Computed values

formula & symmetry & functional & result & expt. \\
\hline
baddeleyite-type TiO$_{2}$ & P2$_{1}$/c, no. 14 & r2SCAN+D3(BJ) & cell volume per atom 10 Å3/atom & volume = 8.68 Å³/atom (diffraction) \\
Ge2ZrF8 & C2/m & revM06 & calculated band gap 7.6 eV & - \\